Calculated properties

We ran PET-MAD-S 1.6 (machine-learned potential) on monoclinic Ga2O3 (+2% [010] uniaxial strain) and found that its volume is 10.6 Å³ per atom. Experiment gives unstrained Ga2O3 (C2/m) a volume of 10.44 Å³/atom (273 K, diffraction).
We ran PBEsol on B5Bi2As2Sb (space group R3m) and found that its volume is 17.0 Å³ per atom.